Simulation summary

Q: What does PBEsol give for ordered Cd0.25Mg0.75Se0.25Te0.75 in Pmm2?
A: The Hill-averaged shear modulus GH is 12.67 GPa, the aggregate Young's modulus Y (VRH) is 34.38 GPa, the ν_VRH is 0.356, the longitudinal sound speed in the polycrystalline material is 3.668 km s⁻¹, the isotropic aggregate VS is 1.732 km s⁻¹ and the Debye temperature from elastic wave velocities is 183.2 K.

Q: What does PBEsol give for CoNiGeSi in Pmn21?
A: The ΔHf is -0.5 eV atom⁻¹.

Q: What does PBEsol+U give for CoNbO4 (100) in C2/m (5.8-Å-thick slab) (remark: doubtful: it includes the strain energy of another functional's geometry)?
A: The surface energy per unit area is 1.0 J/m².

Q: What does LDA give for GeSb2Te4 in R3m (remark: doubtful: the gap is so narrow that the bands may be crossed or inverted)?
A: The calculated minimum direct band gap is 0.183 eV.

Task: estimate the PBE result for Cu5Al in P2/m.
Answer: ΔHf -0.1 eV atom⁻¹

Task: estimate the PBEsol result for chalcopyrite ZnSnAs2 in I-42d.
Answer: volume 25 Å³ per atom
Experimentally, it has a volume of 25.04 Å³/atom (diffraction).

Task: estimate the AM05 result for substitutional Sc on the Ti site (Sc_Ti) in TiVFe2 in P4/mmm (25% Sc doping, +1% biaxial strain in the (001) plane).
Answer: M_tot per cell 2.017 μB and largest atomic spin magnetic moment 0.395 μB

Q: What does EAM (force field) give for hcp Ag (0001) in P63/mmc (9.7-Å-thick slab)?
A: The surface energy per unit area is 0.9 J/m².
Experiment gives Ag (Fm-3m) a mean surface energy of 1.14 J/m² (crystal-vapor).

Q: What does PBE give for Ta2NbSi9C12 in P31m?
A: The density of states N(E) averaged over approximately EF ± 0.4 eV is 0.286 states/eV per atom and the energy relative to the composition-weighted average of TaSi3C4 and NbSi3C4 in their P3m1 forms is -0.026 meV per atom.

Task: estimate the rev-vdW-DF2 result for a neutral Zn antisite on the In site (Zn_In) (4-fold site) in rhombohedral ZnIn2S4 in R3m (28-atom host supercell, chemical potentials taken from the elemental phases).
Answer: E_form -0.1 eV

Task: estimate the PBE result for the neutral O self-interstitial (O_i) in Ba2PbTiO6 in Cm (30-atom host supercell, chemical potentials taken from the elemental phases).
Answer: E_form 1.0 eV

Task: estimate the PBEsol+D3(BJ) result for ordered Cd0.2Zn0.8Se in Cm.
Answer: effective mass of electrons 0.08 m_0

Q: What does PET-OMAD-S (machine-learned potential) give for a neutral C antisite on the Ge site (C_Ge) (next to 3 C) in Ge3C in R3m (28-atom cell, Ge-rich growth conditions)?
A: The E_form is 2.2 eV.

Q: What does r2SCAN give for Ta substituting for Pa in PaN in Fm-3m (1 in 27)?
A: The lattice parameter a is 4.923 Å, the average distance from the dopant site to its 6 nearest neighbors is 2.285 Å and the relative change in mean atomic volume is -1.326 %.

Q: What does PBE give for a neutral H interstitial in GaAlP2 in P-4m2 (32-atom cell, from the pure elements)?
A: The E_form is 1.9 eV.

Task: estimate the PBE result for ordered Ga0.5Al0.5As0.5P0.5 in I212121.
Answer: volume 22 Å³ per atom

Task: estimate the PBEsol result for MgNi2O3 in P-3m1 (remark: doubtful).
Answer: magnetic moment 0.1 Bohr magnetons per atom

Q: What does PBE give for a neutral Nb vacancy defect (Vac_Nb) in HfNbC2 in Pmmn (32 atoms/cell)?
A: The density of states N(E) averaged over approximately EF ± 0.4 eV is 0.266 states/eV per atom.

Task: estimate the PBE+D3(BJ) result for ordered AlP0.6As0.4 (11-20) in R3m (7.9-Å-thick slab).
Answer: E_vac − E_VBM 5.6 eV

Q: What does PBE+D3(BJ) give for a 2D slab of HfZrTiS6 in R3 (1 ML)?
A: The ΔHf is -1.5 eV atom⁻¹.

Q: What does MACE-MPA-0 (machine-learned potential) give for Sn in I4/mmm?
A: The Hill-averaged shear modulus GH is 12.23 GPa, the aggregate Young's modulus Y (VRH) is 32.75 GPa, the C11 is 40.96 GPa, the C12 is 28.13 GPa, the C13 is 28.67 GPa and the C33 is 56.60 GPa.
Experiment gives Sn (body-centred tetragonal, I41/amd) a shear modulus of 19 GPa. Experiment gives Sn (β, I41/amd) a Young's modulus of 54 GPa.

Q: What does PBE+D3 give for the (11-20) surface of Cd5SSe2Te2 in R3m (8.9 Å film)?
A: The calculated minimum direct band gap is 1.342 eV.

Task: estimate the HSE06@PBE result for baddeleyite-type NbNO (010) in P21/c (10.0-Å-thick slab).
Answer: electron affinity χ 1.9 eV

Q: What does LDA give for a neutral Cd vacancy defect (Vac_Cd) in Na2SrCdSb2 in Pmc21 (24-atom host supercell, chemical potentials taken from the elemental phases) (remark: doubtful: it includes the strain energy of another functional's geometry)?
A: The E_form is 1.8 eV.

Task: estimate the PBE result for a 2D slab of WO2.
Answer: E_vac − E_VBM 6.3 eV

Task: estimate the PET-MAD-S 1.6 (machine-learned potential) result for SrAgCuSi (11-20) in R3m (6.3-Å-thick slab).
Answer: surface energy per unit area 0.9 J/m²

Task: estimate the PBEsol result for Pb12S10TeSe in C2/m (remark: doubtful: it includes the strain energy of another functional's geometry).
Answer: energy relative to the composition-weighted average of Pb6S5Se and Pb6S5Te in their P2/m forms 0.920 meV per atom

Q: What does LDA give for MnP-type PtGe in Pnma (remark: doubtful: it includes the strain energy of another functional's geometry)?
A: The ΔHf is -0.5 eV atom⁻¹.
In the lab, it shows a formation enthalpy of -91 kJ/mol, or -0.47 eV per atom (by direct synthesis calorimetry).

Task: estimate the PBE result for Zn3STe2 in P3m1 (remark: doubtful: it includes the strain energy of another functional's geometry).
Answer: ΔHf -0.4 eV atom⁻¹

Q: What does PBE give for the (100) surface of Na4MgTe2Cl2 in I4/mmm (11.8 Å film)?
A: The E_vac − E_VBM is 4.3 eV.

Task: estimate the PBEsol result for CoPd (100) in Pmmn (9.2-Å-thick slab).
Answer: magnetic moment 1.1 Bohr magnetons per atom

Q: What does PBEsol give for ordered TaAs0.5P0.5 in Imm2?
A: The lattice parameter a is 3.353 Å, the lattice parameter b is 3.392 Å, the c is 11.46 Å, the ρ is 11.92 g/cm^3, the mean nearest-neighbour (NN) spacing is 2.538 Å and the min. internuclear distance is 2.510 Å.